First-principles data

compound & symmetry & theory & bulk modulus [GPa] & lab value \\
\hline
TbVO4 & I41/amd & AM05 & 134 & bulk modulus 122 GPa (zircon, powder, 300 K, high-pressure synchrotron XRD) \\
ceria (CeO2) & Fm-3m & r2SCAN+rVV10 & 197 & bulk modulus 220 GPa (powder, high-pressure synchrotron X-ray diffraction) \\